DFT results

Q: What does HSE06 give for AgAl3As2Se2 [P-4m2]?
A: The calculated smallest direct gap is 2.080 eV and the hole eff. mass (directional harmonic avg.) is 0.390 m_e.

Q: What does HSE06 give for ordered Ga0.375Al0.625P0.875As0.125 [R3m] (-0.75% biaxial strain in the (0001) plane)?
A: The volume per atom is 20.4 Å^3/atom.

Task: estimate the optB88-vdW result for TaPtS2Se2 [Cm].
Answer: DOS within ~0.2 eV of E_F 0.580 states/eV per atom

Q: What does GLLB-SC give for Ba2Mg2Sb3 [C2/m] (+1% uniaxial strain along [001])?
A: The calculated smallest direct gap is 0.916 eV.

Task: estimate the GGA-PBEsol result for CrNi3 [Pmmm] (+1.5% biaxial strain in the (001) plane) (remark: doubtful: the cells may be in different spin or electronic states, so their differences needn't come from the stated change).
Answer: DOS within ~0.2 eV of E_F 1.309 states/eV per atom

Q: What does MACE-MPA-0 (machine-learned potential) give for Mg3Be2Se2Te3 [Imm2]?
A: The lowest Γ-point phonon frequency excluding acoustic modes (imaginary reported as negative) is 26.71 cm-1.

Q: What does SOGGA11 give for Pd3InSn2 [P-6m2] (at 4 GPa)?
A: The DOS within ~0.2 eV of E_F is 0.464 states/eV per atom.

Task: estimate the r²SCAN+rVV10 result for rhombohedral molybdenum(IV) sulfide (+3% shear strain between [1-100] and [0001]).
Answer: hole eff. mass (directional harmonic avg.) 0.762 m_e
In experiments on unstrained MoS2 (2H, P63/mmc), the hole mass is 0.8 m_e (in the basal plane, 20 K, ARPES).

Task: estimate the SevenNet-0 (machine-learned potential) result for Zn3CdIr4Rh4Al4 [P-43m].
Answer: ΔE_f -0.62 eV atom⁻¹

Task: estimate the MACE-MPA-0 (machine-learned potential) result for PtAgCu2 [P2/m].
Answer: lowest Γ-point phonon frequency excluding acoustic modes (imaginary reported as negative) 49.96 cm-1

Q: What does SevenNet-l3i5 (machine-learned potential) give for Sc4RuCo [I422] (at 4 GPa)?
A: The volume per atom is 18.9 Å^3/atom.

Task: estimate the r²SCAN result for triple perovskite barium cobalt niobate (+2.25% shear strain between [0001] and [11-20]).
Answer: highest spin moment of any atom 2.698 μB
In the lab, unstrained Ba3CoNb2O9 (P-3m1) shows an ordered moment of 1.02 μB (for Co, 0.244 K, neutron powder diffraction).

Task: estimate the HSEsol result for MgSnAs2 [Cm].
Answer: calculated energy band gap 0.00 eV

Q: What does GGA-PBEsol give for Fr2TeCl6 [Fm-3m] (+1.6% biaxial strain in the (110) plane)?
A: The volume per atom is 33.3 Å^3/atom.

Task: estimate the OFR2 result for UAuCu4 [F-43m] (+2.4% uniaxial strain along [001]) (remark: not the ground state).
Answer: net magnetization 0.33 μB/atom

Task: estimate the HSE06 result for MgPd3Cu2 [P-3m1] (+4.5% biaxial strain in the (10-10) plane) (remark: doubtful: the k-mesh, or the interpolation on it, may be too coarse).
Answer: DOS within ~0.2 eV of E_F 0.163 states/eV per atom